When CoFe2O4 (Imma) is calculated with rev-vdW-DF2, the volume is 10.2 Å³/atom.
When cristobalite-type boron phosphate is calculated with B3LYP, the volume is 11.0 Å³/atom. In experiments on BPO4 (I-4), the volume is 10.38 Å³/atom (diffraction).
We ran rVV10 on O7 Sn2 Ta2 (Fd-3m, no. 227) and found that its volume is 14.2 Å³/atom. Experiment gives it a volume of 13.04 Å³/atom (diffraction).
When hexagonal lanthanum bromide is calculated with AM05, the volume is 31.0 Å³/atom. Experimentally, it has a volume of 30.98 Å³/atom (diffraction).